DFT results

Q: What does PET-MAD-S 1.6 (machine-learned potential) give for Cd2SnGeP4 (I-4) (remark: without LO-TO splitting)?
A: The highest optical phonon frequency at Γ is 355 1/cm.

Task: estimate the DFT-HSE06 result for ordered ScAs0.5Sb0.5(11-20) surface (R-3m) (5.9 Å film).
Answer: electron work function 4.22 eV

Q: What does HISS give for substitutional Fe on the Ge site (Fe_Ge) in GeAs2Te4 (R-3m) (14.3% Fe) (remark: doubtful: the k-points may have missed a band edge, or a crossing of bands)?
A: The computed largest Eg near the Fermi energy is 1.062 eV and the computed highest occupied to lowest unoccupied eigenvalue gap is 1.062 eV.

Q: What does DFT-HSE06 give for a neutral Sr vacancy (V_Sr) in Ba5Sr4 (I4/mmm) (27-atom cell, Ba-rich) (remark: doubtful: it includes the strain energy of another functional's geometry)?
A: The formation energy is 0.83 eV.

Task: estimate the DFT-r2SCAN result for FeCo2Pt5Ni2(110) surface (P4/mmm) (7.6 Å film).
Answer: specific surface energy 2.23 J/m^2

Task: estimate the DFT-r2SCAN result for TaSn3S6Se2 (Pm).
Answer: R(589 nm) 22.87 %, n(589 nm) 2.681, absorption index k at 589 nm 0.594, n(193 nm) 2.378 and absorption index k at 193 nm 2.235

Task: estimate the DFT-r2SCAN result for SnSi3C2Ge2 (Fmm2).
Answer: cell parameter a 6.433 Å, b lattice parameter 7.680 Å, lattice constant c 10.62 Å, crystallographic density Dx 4.711 g/cm^3, mean nearest-neighbor separation 2.082 Å and shortest interatomic distance 1.893 Å

Task: estimate the BEEF-vdW result for a neutral H interstitial in RhNi4CuAl6 (Amm2) (24-atom cell).
Answer: DOS within ~0.4 eV of EF 0.353 states/eV per atom

Task: estimate the MACE-MPA-0 (machine-learned potential) result for Sc6PtSe2(10-10) surface (P-62m) (6.5 Å film).
Answer: specific surface energy 0.64 J/m^2

Task: estimate the HISS+SOC result for Tl2HgGeTe4 (I-42m).
Answer: computed band gap 0.72 eV

Q: What does HSEsol give for SnF3(001) surface (Fm-3m) (13.0 Å film)?
A: The computed min. direct gap is 4.502 eV.

Task: estimate the DFT-r2SCAN result for Sc4GeTe4 (C2/m).
Answer: cell parameter a 13.69 Å, b lattice parameter 4.077 Å, lattice constant c 10.09 Å, crystallographic density Dx 5.212 g/cm^3, mean nearest-neighbor separation 2.829 Å and β (conventional cell) 120.3 °

Task: estimate the DFT-r2SCAN result for In3Ga3P4As2 (P1).
Answer: cell parameter a 4.058 Å, b lattice parameter 8.159 Å and lattice constant c 9.114 Å

Q: What does DFT-HSE06 give for BaSO4 (Pnma)?
A: The average volume per atom is 14.7 Å3/atom.
Experimentally, it has a volume of 14.46 Å³/atom (diffraction).

Q: What does DFT-PBEsol give for SrMnPdAs2(100) surface (I-4m2) (6.2 Å film)?
A: The specific surface energy is 1.10 J/m^2.

Q: What does DFT-HSE06 give for the (001) surface of Nb3WMo2 (Imma) (20.3 Å film)?
A: The DOS within ~0.2 eV of EF is 0.633 states/eV per atom.